Simulation summary

[r2SCAN] WTiSe4, sheet: work function = 5.6 eV
[r2SCAN] AlB2-type zirconium diboride(11-20) slab (space group P6/mmm), film 4.7 angstroms in thickness: work function = 4.0 eV [observed: ZrB2 (P6/mmm): work function 3.67 eV (extrapolated to 0 K; increases linearly with temperature, thermionic emission)]
[PBEsol] orthorhombic Al2Ti(001) slab (space group Cmcm), film 7.5 angstroms in thickness: work function = 4.2 eV
[revPBE] beta-antimony tetroxide(001) slab, film 3.9 angstroms in thickness: work function = 5.7 eV
[PBE] monteponite (cadmium oxide), (110) slab, film 5.1 angstroms in thickness: work function = 4.8 eV
[PBEsol] ε-Au3In(100) slab, film 4.7 angstroms in thickness: work function = 4.7 eV
[HSE06] BiGeSbTe4, point defect As_Te (next to 3 Bi and 3 Sb) in a sheet, As doping level: 25% (remark: doubtful): work function = 5.4 eV
[LDA] rhombohedral tantalum disulfide (TaS2) (space group R-3m), two-dimensional (2D) nanosheet, thickness 1 layer: work function = 5.3 eV [observed: TaS2 (P63/mmc): work function 5.6 eV]
[PBE] GeSSe, two-dimensional (2D) nanosheet (remark: doubtful): work function = 5.8 eV
[r2SCAN+rVV10] MnP-type platinum monogermanide(100) slab (space group Pnma), film 11.5 angstroms in thickness: work function = 5.0 eV
[PW91] AuPt, slab model of the (110) surface, thickness ≈ 12 Å, indexed as {100} in the underlying cubic cell, Pd substituted for the outermost Au: work function = 5.4 eV
[PBE+D3] orthorhombic AlGaInSb3(100) slab (space group Imm2), film 6.6 angstroms in thickness (remark: doubtful): work function = 4.5 eV
[PBE+D3(BJ)] trigonal SSeTi (space group P3m1), two-dimensional (2D) nanosheet, 5-layer (remark: doubtful): work function = 5.4 eV
[r2SCAN+rVV10] orthorhombic ordered W0.5Mo0.5SeTe (space group Pmn21), two-dimensional (2D) nanosheet, 2-layer (remark: doubtful): work function = 4.7 eV
[PBE] orthorhombic AsFeSb(100) slab (space group Pmn21), film 4.5 angstroms in thickness (remark: doubtful): work function = 4.4 eV
[RPBE] rock-salt InN (space group Fm-3m), (001) surface, 11.8 Å film: work function = 4.1 eV
[r2SCAN] Fe3Pt, slab model of the (111) surface, ~8 Å thick, outermost Pt replaced by Pd: work function = 4.9 eV
[LDA] RuRhCoAl3 (space group Amm2), (010) surface, 8.3 Å film: work function = 5.0 eV
[r2SCAN] ordered Ta0.25Nb0.75Ru, slab model of the (010) surface, ≈12-Å-thick layer with the outermost Nb substituted by Ti, indices in the ordered crystal's lattice basis: work function = 3.6 eV
[PBEsol] rhombohedral CGeSi2(11-20) slab (space group R3m), film 10.1 angstroms in thickness: work function = 4.5 eV
[PBEsol] potassium (K), slab model of the (001) surface, ~8 Å thick, outermost K replaced by Pb: work function = 4.4 eV
[PBEsol] rhombohedral NiRu(10-10) slab (space group R-3m), film 6.0 angstroms in thickness: work function = 4.9 eV
[WC] trigonal N2VW(10-10) slab (space group P-3m1), film 7.3 angstroms in thickness: work function = 4.5 eV
[r2SCAN+rVV10] orthorhombic CoCuV(010) slab (space group Imm2), film 10.5 angstroms in thickness: work function = 4.6 eV